DFT (PBEsol) run on Rh3Sn (space group I4/mmm), -3% biaxial strain in the (100) plane, other dimensions held finished: lowest ω_opt(Γ) (< 0 if imaginary) = 164.7 cm^-1
PBEsol+SOC run on luzonite AlGa3As4 (space group P-43m, #215) finished: calculated lowest direct band-gap energy E_dir = 0.643 eV [experiment: Ga0.75Al0.25As (alloy, F-43m): band gap = 1.81 eV (film, 300 K, direct, reflectivity)]
r2SCAN+rVV10 run on WTaS2Te2 (space group P3m1, #156) finished: formation energy per atom = -0.61 eV per atom
r2SCAN meta-GGA run on Al7GaC2O8 (space group Cm) finished: avg. distance from Al to its 4 NNs = 1.837 Å, avg. distance from Ga to its 4 NNs = 1.910 Å
SevenNet-l3i5 (machine-learned potential) run on AgTi2 (space group I4/mmm, #139) (remark: without LO-TO splitting) finished: maximum zone-center phonon frequency (no LO-TO splitting) = 271 cm^-1
DFT (PBEsol) run on Ti2FeLiO6 (space group R3, #146) (remark: not the ground state) finished: lowest ω_opt(Γ) (< 0 if imaginary) = 201.2 cm^-1
DFT (PBEsol) run on CaAg2Ga4 (space group I4/mmm) finished: atomic volume = 18.6 Å3/atom
DFT-LDA run on CoAl2 (space group Fm-3m), on the lattice of PtAl2 finished: density of states within about 0.2 eV of the Fermi energy = 0.704 states/eV per atom, mean magnitude of the group velocity on the Fermi surface = 5.244 10⁵ m/s, highest spin moment of any atom = 0.000 Bohr magnetons
r2SCAN+D3(BJ) run on Al2Ca2Se5 (space group P-3m1, #164), +1% (0001) biaxial strain finished: atomic volume = 26.0 Å3/atom
GW (G0W0@HSE06) run on Rb2HfCl6 (space group P-3m1) finished: calculated lowest direct band-gap energy E_dir = 7.304 eV
PET-MAD-S 1.6 (machine-learned potential) run on MoPtTe4 (space group P-6m2, #187) (remark: doubtful: it includes the strain energy of another functional's geometry) finished: formation energy per atom = -0.19 eV per atom
r2SCAN meta-GGA run on AlGaSrSe4 (space group P4/nbm, #125) (remark: without LO-TO splitting) finished: maximum zone-center phonon frequency (no LO-TO splitting) = 404 cm^-1
r2SCAN+D3(BJ) run on PdCs2F6 (space group P-3m1, #164), at a pressure of 5 GPa finished: static dielectric constant = 4.8
r2SCAN meta-GGA run on AlInNi2Pt2Ti2 (space group P-4m2, #115), at a pressure of 6 GPa finished: density of states within about 0.2 eV of the Fermi energy = 0.745 states/eV per atom
DFT (PBEsol) run on BeTe (space group F-43m, #216), -2.25% strain along the [110] axis, no transverse cell relaxation (remark: without LO-TO splitting) finished: maximum zone-center phonon frequency (no LO-TO splitting) = 492 cm^-1 [experiment: BeTe (F-43m): highest zone-centre phonon = 461 cm⁻¹ (film, Raman scattering)]
PET-MAD-S 1.6 (machine-learned potential) run on hexagonal diamond Si (space group P63/mmc, #194) (remark: without LO-TO splitting) finished: maximum zone-center phonon frequency (no LO-TO splitting) = 510 cm^-1 [experiment: highest zone-centre phonon = 516 cm⁻¹ (4-layer polytype, powder, Raman at room temperature)]
MVS run on RhVTaTi (space group F-43m, #216) finished: density of states within about 0.2 eV of the Fermi energy = 1.013 states/eV per atom, mean magnitude of the group velocity on the Fermi surface = 2.627 10⁵ m/s
vdW-DF-cx run on Al2Y (space group P63/mmc, #194) finished: atomic volume = 20.0 Å3/atom
r2SCAN meta-GGA run on Cd2Zn2S3Te (space group R3m), -1% biaxial strain in the (0001) plane (remark: doubtful: the gap is so narrow that the bands may be crossed or inverted) finished: calculated band gap Eg = 0.02 eV
DFT (PBEsol) run on Hg5S2Se2Te (space group Imm2, #44) (remark: without LO-TO splitting) finished: maximum zone-center phonon frequency (no LO-TO splitting) = 234 cm^-1
rMS-RPBEl run on Pb5Sn3Rh4 (space group P-43m, #215), [110] axis strained uniaxially by +2.4% finished: calculated band gap Eg = 0.00 eV
SOGGA run on SrPdPt2O6 (space group Cmmm) finished: density of states within about 0.2 eV of the Fermi energy = 0.148 states/eV per atom, Hill-averaged shear modulus GH = 56.07 GPa, isotropic Young's modulus in the Voigt–Reuss–Hill (VRH) scheme = 153.6 GPa, VRH Poisson's ratio = 0.370, longitudinal sound speed in the polycrystalline material = 5.399 km s⁻¹, speed of sound (shear waves, polycrystal) = 2.453 km s⁻¹
MEAM (force field) run on rocksalt TiN (space group Fm-3m, #225), -2.4% (111) biaxial strain finished: strain energy per atom = 20.12 meV per atom, mean biaxial stress (tension positive) = -14.97 GPa
HSE06 hybrid DFT run on InTi2ScC (space group P4/mmm, #123) finished: calculated band gap Eg = 0.00 eV
DFT (PBEsol) run on SnSrBa (space group P4/nmm, #129) finished: Hill-averaged shear modulus GH = 13.38 GPa, isotropic Young's modulus in the Voigt–Reuss–Hill (VRH) scheme = 33.91 GPa, elastic stiffness c11 = 42.98 GPa, elastic stiffness c12 = 7.78 GPa, elastic stiffness c13 = 18.15 GPa, elastic stiffness c33 = 47.69 GPa
DFT (PBEsol) run on RbCsSc2Se4 (space group P-6m2) (remark: without LO-TO splitting) finished: maximum zone-center phonon frequency (no LO-TO splitting) = 285 cm^-1
DFT (PBEsol) run on ZnCd2Mg3Te6 (space group P-4m2, #115) (remark: without LO-TO splitting) finished: maximum zone-center phonon frequency (no LO-TO splitting) = 284 cm^-1
DFT (PBEsol) run on Cs5H3F2 (space group C2/m, #12) (remark: without LO-TO splitting) finished: maximum zone-center phonon frequency (no LO-TO splitting) = 661 cm^-1
vdW-DF-cx run on PtO2F2 (space group P-1, #2) finished: atomic volume = 13.4 Å3/atom
PET-MAD-S 1.6 (machine-learned potential) run on BiZn2Ba2SbF2 (space group P4mm, #99) finished: atomic volume = 24.6 Å3/atom
PBEsol+DMFT run on CuSr2O3 (space group Immm, #71) finished: calculated band gap Eg = 0.00 eV [experiment: band gap = 1.5 eV (single-chain cuprate)]
PET-OMat-S (machine-learned potential) run on Al3Ni4Hf (space group P4/mmm, #123) finished: Hill-averaged shear modulus GH = 57.33 GPa, isotropic Young's modulus in the Voigt–Reuss–Hill (VRH) scheme = 153.3 GPa, elastic stiffness c11 = 255.3 GPa, elastic stiffness c12 = 72.05 GPa, elastic stiffness c13 = 140.3 GPa, elastic stiffness c33 = 195.6 GPa